Simulation summary

Q: What does HSE06@PBE give for SiO2 [Ibam] (external pressure of 8 GPa)?
A: The theoretical smallest direct gap is 7.327 eV.
As measured, SiO2 (P42/mnm) at ambient pressure has an optical gap of 8.75 eV (single crystal, 290 K, optical absorption threshold).

Q: What does GFN1-xTB (tight binding) give for a two-dimensional crystal of NbSe2?
A: The density of states within about 0.2 eV of the Fermi level is 1.607 states/eV per atom.

Q: What does r²SCAN give for NaCoFeF6 [P42nm]?
A: The largest spin moment on one atom is 4.270 μB.

Task: estimate the GGA-PBEsol result for Nb3Co3Ge2Si [P-62m] (biaxially strained by -1% in the (10-10) plane).
Answer: density of states within about 0.2 eV of the Fermi level 0.788 states/eV per atom, spin polarisation near the Fermi level -4.73 %, largest spin moment on one atom 0.396 μB, energy relative to the unstrained cell 3.461 meV/atom and mean in-plane stress, positive in tension -3.692 GPa

Q: What does GGA-PBEsol give for a sheet of SnPt2Se6?
A: The ionization potential is 5.4 eV.

Task: estimate the GGA-PBEsol result for Si6C5 [C2/m].
Answer: density 3.690 g/cm³, mean distance to the nearest neighbour 2.018 Å, lattice constant a 5.056 Å, lattice constant b 8.542 Å, lattice constant c 5.092 Å and β of the conventional cell 110.7 °

Q: What does GGA-PBEsol give for AuCu3-type YIn3 [Pm-3m]?
A: The lattice constant a is 4.566 Å, the density is 7.560 g/cm³ and the mean distance to the nearest neighbour is 3.229 Å.
Measurements on YIn3 (Pm-3m) find a = 4.6 Å (diffraction).

Task: estimate the r²SCAN result for Ta5Nb [P2/m] (+1% biaxial strain in the (001) plane).
Answer: lattice constant a 2.894 Å, lattice constant b 4.725 Å, lattice constant c 8.016 Å, density 15.12 g/cm³, mean distance to the nearest neighbour 2.828 Å and shortest distance from Nb to its first shell of neighbours 2.830 Å

Task: estimate the r²SCAN result for Hg7Se2Te5 [R3m].
Answer: energy of formation -0.2 eV per atom

Q: What does PBE+U give for TbFe2SnO6 [Amm2]?
A: The lattice constant a is 3.672 Å, the lattice constant b is 7.579 Å and the lattice constant c is 9.547 Å.

Q: What does rVV10 give for CdPbSe2 [P4mm] (external pressure of 1 GPa)?
A: The density of states within about 0.2 eV of the Fermi level is 0.187 states/eV per atom and the mean Fermi velocity is 5.040 10⁵ m/s.

Q: What does GGA-PBEsol give for Mn3PtCo2Sb3 [P3m1]?
A: The density is 9.252 g/cm³, the mean distance to the nearest neighbour is 2.474 Å, the lattice constant a is 4.135 Å, the lattice constant c is 10.22 Å and the mean distance from the Co site to its 8 nearest neighbours is 2.497 Å.

Task: estimate the r²SCAN result for Sb8Se3Te [P3m1] (-3.6% biaxial strain in (0001), no Poisson relaxation) (remark: doubtful).
Answer: density of states within about 0.4 eV of the Fermi level 0.371 states/eV per atom

Q: What does GGA-PBEsol give for SrPbHf2O6 [P4/nbm]?
A: The volume is 14 Å³ per atom.

Q: What does PBE+D3(BJ) give for Ga2TeSe [R3m] (-1% biaxial strain in the (0001) plane)?
A: The lowest optical phonon at the zone centre (negative if imaginary) is 50.53 cm⁻¹.

Task: estimate the r2SCAN+rVV10 result for CuSe [P4/nmm] (uniaxial strain ε = +0.8% along [110]).
Answer: volume 19 Å³ per atom
When unstrained CuSe (P63/mmc) is measured, the volume is 19.31 Å³/atom (diffraction).

Q: What does PW91 give for Ba2LaNbO6 [C2/m] (remark: doubtful)?
A: The hole mass (harmonic mean over directions) is 1.756 m_e.

Task: estimate the PBE+U result for Ag4MnO3 [Ama2].
Answer: volume 16 Å³ per atom

Q: What does PET-OMat-S (machine-learned potential) give for NiCoAl5 [R3m]?
A: The bulk modulus is 107 GPa.

Q: What does PBE+D3(BJ) give for wurtzite InN [P63mc] (biaxially strained by +1% in the (0001) plane) (remark: doubtful: the gap is so narrow that the bands may be crossed or inverted)?
A: The theoretical smallest direct gap is 0.044 eV.
In experiments on unstrained InN (wurtzite, P63mc), the band gap is 0.7 eV (298 K, approximate).

Q: What does GFN1-xTB (tight binding) give for spinel LiTi2O4 [Fd-3m]?
A: The theoretical band gap is 0.0 eV.

Task: estimate the r²SCAN result for a two-dimensional crystal of Sb2SeTe2 (ε_biax = +1.5% in plane).
Answer: theoretical band gap 1.0 eV

Q: What does HSE give for GeSb2S4 [R3m] (external pressure of 3 GPa) (remark: doubtful: the step to a band edge, which was taken from another method's bands, may not hold here)?
A: The theoretical smallest direct gap is 0.155 eV.

Q: What does GGA-PBE give for Li2MnF6 [P-3m1] (+2% biaxial strain in the (0001) plane)?
A: The net moment is 0.3 μB per atom.

Q: What does revTPSS give for ramsdellite MnO2 [Pnma] (remark: doubtful)?
A: The mean electron mass is 2.36 electron masses.

Q: What does GGA-PBEsol give for CdMnZnS3 [Imm2] (remark: not the ground state)?
A: The energy of formation is -0.6 eV per atom.

Q: What does rev-vdW-DF2 give for Si2SbAsTe5 [P3m1] (P3m1 ordering, 10% unlike pairs)?
A: The density is 5.982 g/cm³, the mean distance to the nearest neighbour is 2.894 Å, the lattice constant a is 4.135 Å and the lattice constant c is 33.41 Å.

Q: What does GGA-PBEsol give for ScPb2AsO6 [P4/mmm]?
A: The density is 8.413 g/cm³, the mean distance to the nearest neighbour is 2.071 Å, the lattice constant a is 4.005 Å, the lattice constant c is 7.755 Å and the mean distance from the Sc site to its 6 nearest neighbours is 2.045 Å.

Task: estimate the r2SCAN+rVV10 result for Al3SbAs2 [I-4m2].
Answer: theoretical band gap 1.4 eV

Q: What does PET-MAD-S 1.6 (machine-learned potential) give for Ba2InSbO6 [P4/mmm]?
A: The volume is 14 Å³ per atom.

Q: What does r2SCAN+D3(BJ) give for TiSn3Se8 [P2/m]?
A: The volume is 25 Å³ per atom.

Q: What does SevenNet-l3i5 (machine-learned potential) give for Ge2SnTiO6 [P4/mmm]?
A: The lowest optical phonon at the zone centre (negative if imaginary) is -292.3 cm⁻¹.